Calculated properties

Y₄Sb₂Te₃ (space group P-43m, No. 215) was studied in revPBE (remark: doubtful: it includes the strain energy of another functional's geometry), where its ΔEf equals -0.79 eV per atom.

Within rev-vdW-DF2, 1T-SnSe2 (space group P-3m1) (+3.6% shear strain between [1-100] and [0001]) is found to have a lowest q = 0 optical phonon frequency ν_opt (minus sign if imaginary) of 117.5 cm^-1.

Al6MoO12 (space group R-3) (+2.25% shear strain between [11-20] and [1-100]) was studied in DFT-HSE06, where its calculated minimum vertical band gap equals 3.740 eV.

Al₂NiCo (space group Pmm2, No. 25) (uniaxial strain ε = -0.5% along [001]) was studied in DFT-PBE, where its average volume per atom equals 12.4 Å3/atom.

RhCd2 (space group P4/mmm) (+1.6% biaxial strain in the (001) plane, other dimensions held) was studied in DFT-PBEsol (remark: without LO-TO splitting), where its highest phonon wavenumber at q = 0 (without LO–TO splitting) equals 212 cm^-1.

ordered In₀.₈Al₀.₂Sb (space group R3m, No. 160) was studied in PET-MAD-S 1.6 (machine-learned potential), where its ΔEf equals -0.23 eV per atom.

ZrSi₂O₆ (space group C222, No. 21) was studied in DFT (LDA), where its effective mass of electrons equals 0.60 m0.

Within DFT-PBE, B2 TiRu (space group Pm-3m) is found to have an average volume per atom of 14.6 Å3/atom. Experiment gives TiRu (Pm-3m) a volume of 14.42 Å³/atom (diffraction).